With r2SCAN, we obtain for the monoclinic Pb2SO4F2(001) surface (C2/c) (16.4 Å film) a surface energy of 0.32 J/m2.
With vdW-DF2, we obtain for In3Bi2SbS6 (Cm) (remark: doubtful: the cell and its end members may not have kept one structure) an energy of mixing from InBiS2 and InSbS2 in the R3m structure of -5.958 meV/atom.
With rVV10, we obtain for Bi-site Sn (SnBi) in tetragonal Cu2InBi2Se2O4 (I4/mmm) (1 in 8) a density of states within about 0.4 eV of the Fermi level of 0.289 states/eV per atom.
With HSE06, we obtain for Mo-site Mn (Mn_{Mo}) in tetragonal VMoO5 (P4/n) (1 in 4) (remark: doubtful: it relaxed to a cell whose proportions differ from the given one's by over 8%) a density of states within about 0.4 eV of the Fermi level of 0.063 states/eV per atom, a spin polarisation near the Fermi level of -97.29 %, a net spin moment of the cell of 3 μB and a largest spin moment on one atom of 3.160 μB.
With HSE06, we obtain for the tetragonal Sc2IrAl(110) surface (P4/mmm) (7.0 Å film) a theoretical band gap of 0.00 eV.
Calculations on Ag substituting for Bi in Pt5GaBi (P4/mmm) (1 in 4) with PBEsol yield a substitution energy of 1.00 eV.
Calculations on Co substituting for Ir in Ir2NiGa (Fm-3m) (1 in 16) with r2SCAN yield a substitution energy of -0.03 eV.
Calculations on perovskite CdSnO3 with HSEsol yield a theoretical band gap of 2.51 eV. In the lab, it shows a band gap of 3.0 eV (powder).
Calculations on hexagonal BaSrO2 (P-6m2) with HSEsol yield a theoretical band gap of 4.03 eV.
Calculations on GeSi7 (R-3m) (under +0.8% of biaxial strain in the (0001) plane ({111} on the underlying cubic axes)) with WC yield a density of states within about 0.4 eV of the Fermi level of 0.482 states/eV per atom.
Calculations on a neutral Rb-site vacancy (VRb) in trigonal CsRbCdHgSb2 (P3m1) (24-atom cell, from the pure elements) with r2SCAN yield a defect formation energy of 2.43 eV.
With PBEsol, we obtain for Ta-site Sb (SbTa) in tetragonal Ta4N5 (I4/m) (1 in 16) a density of states within about 0.4 eV of the Fermi level of 0.218 states/eV per atom.
With r2SCAN, we obtain for the orthorhombic La3Bi2Te(100) surface (Immm) (9.2 Å film) a surface energy of 0.90 J/m2.
With LDA, we obtain for monoclinic Al2O3 (C2/c) (remark: doubtful: it includes the strain energy of another functional's geometry) an energy of formation of -3.30 eV/atom. Experiment gives Al2O3 (rhombohedral, R-3c) a formation enthalpy of -1675.7 kJ/mol, or -3.4735 eV/atom (298 K).
With r2SCAN, we obtain for tetragonal Ca4Sb2S (I-42d) a lattice constant a of 9.144 Å and a lattice constant c of 9.475 Å.
Calculations on Ti-site Ta (TaTi) (12-fold site) in tetragonal Ti5Se4 (I4/m) (1 in 15) with r2SCAN yield a substitution energy of 0.51 eV.
With r2SCAN, we obtain for Cr3Se4 (P-1) a lattice constant a of 3.664 Å, a lattice constant b of 6.342 Å and a lattice constant c of 6.933 Å.
With TM, we obtain for Ag substituting for Au (site 1 of 2) in AuIn2 (P31m) (1 in 9) (remark: doubtful: it includes the strain energy of another functional's geometry) a substitution energy of 0.53 eV.
Calculations on the hexagonal Pt2SnBi(11-20) surface (P-6m2) (8.5 Å film) with optB86b-vdW yield a work function of 4.59 eV.
Calculations on BaCa2Au2 (Cmc21) with PET-MAD-S 1.6 (machine-learned potential) yield a shear modulus (Hill average) of 11.23 GPa, a Young's modulus (Hill average) of 30.44 GPa, a Poisson's ratio (Hill average) of 0.356, a longitudinal speed of sound in a polycrystal of 2.781 km/s, a transverse speed of sound in a polycrystal of 1.316 km/s and an elastic Debye temperature of 139.8 K.
With PBEsol, we obtain for a neutral O vacancy in Y2LuAlO6 (R-3) (30-atom cell, from the pure elements) a defect formation energy of 6.56 eV.
Calculations on the trigonal CoPt2Ni2Si4(11-20) surface (P3m1) (3.9 Å film) with r2SCAN yield a density of states within about 0.2 eV of the Fermi level of 0.738 states/eV per atom.
With r2SCAN, we obtain for orthorhombic Ni6CuAl5 (Immm) a density of states within about 0.4 eV of the Fermi level of 0.489 states/eV per atom.
With r2SCAN, we obtain for Zr-site Y (YZr) in tetragonal Zr2Si (I4/mcm) (6.25% Y) a density of states within about 0.4 eV of the Fermi level of 0.602 states/eV per atom.
With HSE06, we obtain for Al-site Sn (SnAl) (site 4 of 5) in trigonal InAl5P3As3 (P3m1) (20% Sn) a density of states within about 0.4 eV of the Fermi level of 0.212 states/eV per atom.
With MACE-MPA-0 (machine-learned potential), we obtain for the trigonal BaRhTeO6(11-20) surface (P312) (5.2 Å film) a surface energy of 0.87 J/m2.
With r2SCAN, we obtain for W-site Ti (TiW) in monoclinic CaWO4 (C2/c) (1 in 4) a theoretical widest gap near the Fermi level of 3.427 eV and a theoretical gap between filled and empty levels of 0.461 eV.
With LDA, we obtain for monoclinic Be2ZnCd2SSe4 (Cm) a hole mass (harmonic mean over directions) of 0.702 m_e.
Calculations on monoclinic Ca3Zn2Si4 (C2/m) with HISS yield a density of states within about 0.2 eV of the Fermi level of 0.189 states/eV per atom.
Calculations on a (010) film of In5Ge (about 8 Å thick, with Sn for the outermost In) with HSE06 yield a work function of 3.74 eV.
With HISS, we obtain for a (100) thin film of RuCuAl4 (about 12 Å thick, with Ni for the outermost Al) a theoretical band gap of 0.00 eV.
With r2SCAN+rVV10, we obtain for a 2D slab of orthorhombic FeGeOSe (Pca2_1) (1 layer) (remark: not the ground state) an ionization energy of 4.65 eV.